Simulation summary

Compound  Space group  Case  Functional  Remark  Result  measured
Ta2Mn3Ge  P63/mmc  neutral Ta vacancy, 36-atom cell  PBEsol+DMFT  -  largest persistent d-electron local moment in the paramagnet 1.225 μ_B; largest instantaneous d-electron local moment 2.330 μ_B  -
hexagonal LaBr₃  -  S-for-Br substitution, site fraction 1/18  PBE0  doubtful  theoretical largest spacing between adjacent energy levels near the Fermi level 2.590 eV  undoped LaBr3 (P63/m): band gap = 5.9 eV
Zn₈RhMg₃  R3m, rhombohedral  Sn-for-Zn substitution (site 3 of 4), Sn doping level: 12.5%  optB86b-vdW  doubtful  average DOS within approximately ±0.4 eV of the Fermi level 0.306 states/eV per atom  -
PdCsO₆I  P312, trigonal  (11-20) face, 10.3 Å slab  HSE06 hybrid DFT  -  E_surf 0.97 J/m^2  -